Computed values

Calculations on a 2D sheet of PdPt3Se8 (space group R-3m) (1 layer) with HSE06+D3(BJ) yield a valence band maximum below the vacuum level of 6.0 eV. Calculations on the (001) face of LaSe2 (space group P2_1/c) (16.8 Å film) with HLE17 yield a valence band maximum below the vacuum level of 5.9 eV. With HSE06, we obtain for the (001) face of SnGe2 (space group I4_1/amd) (4.5 Å film, hydrogen-capped) a valence band maximum below the vacuum level of 5.6 eV. Calculations on a sheet of CuGeO3 with optPBE-vdW yield a valence band maximum below the vacuum level of 6.6 eV. Calculations on the (110) face of rocksalt LiI (10.5 Å film) with sX-LDA yield a valence band maximum below the vacuum level of 6.4 eV. As measured, LiI (Fm-3m) has an ionisation energy of 7.3 eV (photoemission threshold). With r2SCAN, we obtain for the (010) surface of Rb2AgTaS4 (space group Fddd) (10.1 Å film) a valence band maximum below the vacuum level of 5.0 eV. With HSE06, we obtain for the (100) face of PbCa4Te5 (space group I4/mmm) (9.0 Å film) a valence band maximum below the vacuum level of 5.0 eV. Calculations on the (100) face of ordered MgSn0.5Si0.5As2 (space group I-4) (15.0 Å film) with HSE06 yield a valence band maximum below the vacuum level of 5.1 eV. Calculations on the (110) surface of BaYAgSe3 (space group Cmcm) (4.0 Å film) with HSE12s yield a valence band maximum below the vacuum level of 5.1 eV. Calculations on the (100) face of TaCsSBr4 (space group C2) (5.6 Å film) with vdW-DF-cx yield a valence band maximum below the vacuum level of 6.6 eV. With PBEsol, we obtain for a 2D sheet of ordered Sb2Se2.5S0.5 (remark: doubtful) a valence band maximum below the vacuum level of 5.2 eV. Calculations on the (110) face of HfNH (space group F-43m) (5.2 Å film) with r2SCAN yield a valence band maximum below the vacuum level of 4.9 eV. Calculations on the (100) face of Ra2TeF2 (space group I4/mmm) (8.9 Å film) with HSE12s yield a valence band maximum below the vacuum level of 2.5 eV. With r2SCAN, we obtain for the (100) face of In4GeS3 (space group Pmmn) (5.5 Å film) a valence band maximum below the vacuum level of 4.9 eV. Calculations on a 2D sheet of YClBr2 (space group C2/m) (1 layer) with HISS yield a valence band maximum below the vacuum level of 8.9 eV. With HSE06, we obtain for the (110) face of OsK2Br6 (space group C2/m) (5.9 Å film) a valence band maximum below the vacuum level of 6.3 eV. Calculations on the (010) face of Al2Ga3NP4 (space group Cm) (5.6 Å film) with LDA yield a valence band maximum below the vacuum level of 5.7 eV. Calculations on Se replacing O (SeO) (site 1 of 3) in a sheet of AsO2 (1 in 16) with HSE06 (remark: doubtful) yield a valence band maximum below the vacuum level of 8.3 eV. With PBEsol, we obtain for the (11-20) face of CsO3Cl (space group R3m) (9.5 Å film) a valence band maximum below the vacuum level of 6.4 eV. With WC, we obtain for the (110) face of YLaS3 (space group P2_1/m) (10.6 Å film) a valence band maximum below the vacuum level of 5.9 eV. With WC, we obtain for the (110) surface of TiSiC2 (space group Pmc21) (11.4 Å film) a valence band maximum below the vacuum level of 4.3 eV. Calculations on the (010) face of ThCsS2F (space group P2_1/m) (8.4 Å film) with r2SCAN yield a valence band maximum below the vacuum level of 4.7 eV. With r2SCAN+SOC, we obtain for the (010) face of SnCsSb (space group C2/m) (8.9 Å film) a valence band maximum below the vacuum level of 3.6 eV. Calculations on the (11-20) face of ordered In0.5Al0.5As0.5Sb0.5 (space group P3m1) (10.8 Å film) with r2SCAN yield a valence band maximum below the vacuum level of 5.0 eV. With PBEsol, we obtain for the (010) surface of MgCdHg3Te5 (space group Imm2) (9.2 Å film) a valence band maximum below the vacuum level of 5.1 eV. With PBEsol, we obtain for the (110) surface of CdSbO2Cl (space group P21/m) (9.9 Å film) a valence band maximum below the vacuum level of 6.4 eV. With r2SCAN+D3(BJ), we obtain for a sheet of Sb2STe2 (space group Pm) (2 layers) (remark: doubtful) a valence band maximum below the vacuum level of 5.4 eV. Calculations on the (110) face of CsIF (space group I4/mmm) (12.3 Å film) with PBEsol yield a valence band maximum below the vacuum level of 5.1 eV. Calculations on the (100) surface of SrAuP (space group Immm) (4.3 Å film) with r2SCAN yield a valence band maximum below the vacuum level of 3.7 eV. Calculations on the (001) face of cotunnite-type MnF2 (space group Pnma) (10.3 Å film) with HSE06 (remark: not the ground state; doubtful: the cells may differ in a second way, such as a distortion that only some of them made, so their differences needn't come from the stated change) yield a valence band maximum below the vacuum level of 7.4 eV. With PBEsol+U, we obtain for the (10-11) face of TiSrO3 (space group R-3) (4.4 Å film) a valence band maximum below the vacuum level of 4.6 eV. As measured, TiSrO3 (cubic perovskite, Pm-3m) has an ionisation energy of 7.5 eV ((001) face, photoelectron spectroscopy). With optB88-vdW, we obtain for the (001) surface of Tl2ZrBr6 (space group C2/m) (12.2 Å film) a valence band maximum below the vacuum level of 6.7 eV.